First-principles data

| Formula | Functional | Volume per atom [A^3/atom] | observed |
|---|---|---|---|
| face-centered cubic iridium | AM05 | 14.0 | volume = 14.15 Å³/atom (diffraction) |